First-principles data

r2SCAN+rVV10 gives WTe3 (space group Cmcm) (applied [001]–[100] shear of +1.8%) an average DOS within approximately ±0.2 eV of the Fermi level of 0.365 states/eV per atom, a strain energy per atom of 1.597 meV atom⁻¹ and a shear stress component of 1.104 GPa.
MEAM (force field) gives CoPd2 (space group Immm) a Voigt–Reuss–Hill shear modulus of 107.5 GPa, an aggregate Young's modulus Y (VRH) of 284.9 GPa, a polycrystalline Poisson's ratio ν (Hill average) of 0.325, a polycrystalline P-wave velocity of 6.068 km s⁻¹, an isotropic aggregate V_S of 3.092 km s⁻¹ and a θ_D from the mean sound velocity of 434.6 K.
PET-MAD-S 1.6+D3(BJ) (machine-learned potential) predicts that Zr2S3Se (space group C2/m) has a mean atomic volume of 24.0 Å³/atom.
PET-OMat-S+D3(BJ) (machine-learned potential) gives ordered Zn0.4Hg0.6Te (space group I-4m2) a single-crystal elastic constant C44 of 22.68 GPa, a polycrystalline Poisson's ratio ν (Hill average) of 0.339, a polycrystalline P-wave velocity of 2.978 km s⁻¹, an isotropic aggregate V_S of 1.471 km s⁻¹ and a θ_D from the mean sound velocity of 154.5 K.
r²SCAN gives NiWO4 (space group P2/c) (at 8 GPa) a maximum distance from Ni to its first-shell neighbors of 2.024 angstrom and a volume change of -4.056 %.
GGA-PBEsol predicts that NiPt2Co3 (space group P3m1) has a mean atomic volume of 12.3 Å³/atom.
GGA-PBEsol predicts that FeSi-type RuSi (uniaxial strain ∥ [110]: +0.8%) has a calculated min. direct gap of 0.329 eV. Experimentally, unstrained RuSi (P213) has a band gap of 0.31 eV (activated resistivity).
r²SCAN gives GaNb6Ti (space group Amm2) a mean atomic volume of 17.5 Å³/atom.
r²SCAN predicts that Cu3Co2 (space group R-3m) has an average DOS within approximately ±0.2 eV of the Fermi level of 0.459 states/eV per atom, a spin polarization near the Fermi level of -40.15 %, a Voigt–Reuss–Hill shear modulus of 71.63 GPa, an aggregate Young's modulus Y (VRH) of 190.0 GPa, a single-crystal elastic constant C11 of 316.3 GPa and a single-crystal elastic constant C12 of 135.6 GPa.
r²SCAN gives Ni2RhCo7 (space group P3m1) a magnetic moment per atom of 1.47 μB per atom.
MS1 predicts that NiBa2O4 (space group Fd-3m) has a magnetic moment per atom of 0.29 μB per atom.
PET-OMat-S (machine-learned potential) gives Ni2LaB2C (space group I4/mmm) (same cell size and shape as UNi2B2C) an ω_max(Γ) of the simulation cell of 1233 cm-1.
GGA-PBEsol predicts that Zr2LaNaO6 (space group R3) has a directional harmonic mean hole mass ⟨1/m_h*⟩⁻¹ of 3.501 m_0.
r²SCAN gives Fe (space group Fm-3m) (+2.4% shear strain between [001] and [110]) a magnetic moment per atom of 2.55 μB per atom. In experiments on unstrained Fe (phase not stated), the saturation moment per atom is 2.22 μB (bulk crystalline).
GGA-PBEsol gives Ru6Pd5Ni (space group Immm) an average DOS within approximately ±0.4 eV of the Fermi level of 1.416 states/eV per atom.
r2SCAN+D3(BJ) predicts that C16H4Cl4N4 (space group P-1) (+1% biaxial strain parallel to (010), zero out-of-plane strain) (remark: doubtful) has an electron effective mass m* of 5.05 m_0.
MACE-MPA-0 (machine-learned potential) predicts that In7Sn2 (space group P-31m) has a mean atomic volume of 27.4 Å³/atom.
r²SCAN predicts that Bi4Cu2Ag (space group R-3m) has an average DOS within approximately ±0.2 eV of the Fermi level of 0.440 states/eV per atom.
vdW-DF gives BiAlS (space group Cmc21) an average DOS within approximately ±0.2 eV of the Fermi level of 0.145 states/eV per atom.
WC gives Cu2Pd5Cr (space group I4/mmm) (remark: not the ground state) a magnetic moment per atom of 0.35 μB per atom.
MACE-MPA-0 (machine-learned potential) gives ZnDySi (space group P-6m2) an enthalpy of formation of -0.64 eV atom⁻¹.
SevenNet-0+D3(BJ) (machine-learned potential) gives CdBeGeO4 (space group I-4) a B_0 of 92 GPa.
PBEsol+DMFT gives FeB-type MnB (space group Pnma) (+1.5% uniaxial strain along [010], other dimensions held) a largest long-lived d-shell local moment in the paramagnetic state of 1.196 Bohr magnetons, an instantaneous d-shell moment (maximum over sites) of 2.197 Bohr magnetons and a quasiparticle mass renormalization of 3.084.
GGA-PBEsol predicts that AlPd2Pt (space group Fmmm) (uniaxial strain ∥ [100]: -1%) has an average DOS within approximately ±0.2 eV of the Fermi level of 0.588 states/eV per atom, a strain energy per atom of 0.183 meV atom⁻¹ and a uniaxial stress σ (positive in tension) of -0.322 GPa.
WC gives PdNi2 (space group P-3m1) an average DOS within approximately ±0.2 eV of the Fermi level of 1.667 states/eV per atom, a Fermi velocity averaged over the Fermi surface of 2.557 10⁵ m/s, a spin polarization near the Fermi level of -77.75 % and a highest spin moment of any atom of 0.779 Bohr magnetons.
GGA-PBEsol gives RuTi4 (space group R-3m) (remark: without LO-TO splitting) a highest phonon wavenumber at q = 0 (without LO–TO splitting) of 265 cm-1.
GGA-PBEsol predicts that FeCSi (space group C2/m) (alternating spin-up and spin-down (010) planes) has a highest spin moment of any atom of 0.583 Bohr magnetons and a ΔE relative to the FM-initialized calculation of -16.66 meV per Fe atom.
r2SCAN+D4 predicts that C6H6In2Br2Se4 (space group P-1) (at a pressure of 1 GPa) (remark: doubtful) has a directional harmonic mean hole mass ⟨1/m_h*⟩⁻¹ of 2.809 m_0.
GGA-PBEsol predicts that Al3MgSr2 (space group Cm) has a calculated E_gap of 0.00 eV.
WC gives SrGeTe2 (space group P4/mmm) (remark: doubtful) a directional harmonic mean hole mass ⟨1/m_h*⟩⁻¹ of 0.148 m_0.
MACE-MPA-0 (machine-learned potential) predicts that In3LuSr2O8 (space group R-3m) has a mean atomic volume of 15.8 Å³/atom.
GGA-PBEsol predicts that IrRu7 (space group P-6m2) has an average DOS within approximately ±0.2 eV of the Fermi level of 0.754 states/eV per atom.